First-principles data

## NbRh<sub>5</sub> (space group No. 65), -2.4% biaxial strain in the (010) plane, other dimensions held
r2SCAN meta-GGA results
average nearest-neighbor distance ⟨d<sub>NN</sub>⟩: 2.658 Å
min. Nb–1NN distance: 2.659 Å
largest Nb–ligand distance in the first coordination shell: 2.708 Å

## LuZnGe (space group No. 194)
OFR2 results
remark: doubtful: it relaxed to a cell whose proportions differ from the given one's by over 8%
ΔH<sub>f</sub>: -0.58 eV atom⁻¹

## BaAl<sub>2</sub>TiO<sub>6</sub> (space group No. 146), R3 order with 33% unlike pairs
HSE06 hybrid DFT results
density: 4.044 g/cm3
average nearest-neighbor distance ⟨d<sub>NN</sub>⟩: 1.929 Å
lattice constant a: 4.982 Å
lattice parameter c: 38.42 Å

## Bi<sub>4</sub>Sb<sub>2</sub>Se<sub>3</sub> (space group No. 164)
rev-vdW-DF2 results
ΔH<sub>f</sub>: -0.16 eV atom⁻¹

## LaGa<sub>2</sub>Sb (space group No. 123)
TM results
remark: doubtful
Fermi velocity averaged over the Fermi surface: 6.290 10⁵ m/s

## MgCaSTe (space group Amm2)
MS-B86bl results
average electron effective mass: 0.25 m_e

## CH<sub>4</sub>N<sub>2</sub>O (space group No. 62), at 6 GPa
HSE06+BSE results
exciton binding energy (lowest direct state): 1.530 eV
lowest dipole-allowed exciton energy: 5.748 eV
real part of the complex refractive index at 589 nm with excitonic effects: 1.795

## Al<sub>4</sub>Zr<sub>2</sub>C<sub>5</sub> (space group No. 166), +1.5% biaxial strain in the (10-10) plane
vdW-DF2 results
mean density of states in a window of roughly ±0.4 eV centred on E<sub>F</sub>: 0.164 states/eV per atom

## Hf<sub>4</sub>Ni<sub>3</sub>Zn (space group No. 123)
r2SCAN meta-GGA results
C33: 197.0 GPa
C44: 47.16 GPa
VRH Poisson's ratio: 0.357
aggregate compressional wave velocity V<sub>P</sub>: 4.182 km/s
aggregate shear-wave velocity V<sub>S</sub>: 1.974 km/s
Debye temperature derived from elastic moduli: 261.1 K

## V<sub>3</sub>N (space group No. 187)
MACE-MPA-0 (machine-learned potential) results
cell volume per atom: 11.6 Å³/atom

## Al<sub>8</sub>N<sub>4</sub>AsP<sub>3</sub> (space group No. 8), +1.5% uniaxial strain along [010]
r2SCAN meta-GGA results
cell volume per atom: 15.0 Å³/atom

## Ca3Ga3Si2SbO14 (space group P321)
SevenNet-l3i5 (machine-learned potential) results
ΔH<sub>f</sub>: -2.45 eV atom⁻¹

## selenium (Se) (space group No. 15), at 8 GPa
r²SCAN+D3(BJ) results
cell volume per atom: 22.3 Å³/atom
experiment: Se (P21/c) at ambient pressure: volume 28.47 Å³/atom (173 K, diffraction)

## C<sub>5</sub>H<sub>10</sub>N<sub>2</sub>O<sub>5</sub> (space group No. 15), at 0.5 GPa
r²SCAN+D3(BJ) results
cell volume per atom: 8.3 Å³/atom
experiment: C5H10N2O5 (C2/c) at ambient pressure: volume 8.90 Å³/atom (150 K, diffraction)

## YZnSn<sub>2</sub> (space group No. 129)
vdW-DF3-opt2 results
mean density of states in a window of roughly ±0.2 eV centred on E<sub>F</sub>: 0.415 states/eV per atom

## Hf<sub>2</sub>CAs (space group No. 194), -1% biaxial strain in the (0001) plane
PBEsol+SOC results
cell volume per atom: 15.2 Å³/atom

## VTe2 (space group R3m), at 1.5 GPa
DFT-LDA results
remark: doubtful: differences from other cells or methods may come from unequal k-meshes, smearings or other settings
mean density of states in a window of roughly ±0.2 eV centred on E<sub>F</sub>: 0.866 states/eV per atom
spin polarisation of the electronic states near the Fermi level: -18.32 %
largest atomic spin magnetic moment: 0.481 μ_B

## ScAgNiGa (space group No. 216)
revTPSS results
calculated bandgap energy: 0.00 eV

## HfNbSe4 (space group P-3m1)
r²SCAN+rVV10 results
calculated bandgap energy: 0.00 eV

## NbV<sub>4</sub>Rh (space group No. 216)
HSE06 hybrid DFT results
mean density of states in a window of roughly ±0.2 eV centred on E<sub>F</sub>: 0.794 states/eV per atom

## TiAu<sub>2</sub>Al (space group No. 123)
r2SCAN meta-GGA results
remark: without LO-TO splitting
ω<sub>max</sub>(Γ): 265 1/cm

## Nb2C (space group P-3m1), -1% biaxial strain in the (11-20) plane
PBEsol+DMFT results
largest screened d-shell local moment in the paramagnetic phase: 0.000 μ_B
largest instantaneous d-shell magnetic moment: 1.680 μ_B
mass enhancement factor: 1.074

## Au4InSb3 (space group Cmmm)
BEEF-vdW results
ΔH<sub>f</sub>: -0.04 eV atom⁻¹

## AgAl4 (space group R-3m)
MACE-MPA-0 (machine-learned potential) results
cell volume per atom: 16.7 Å³/atom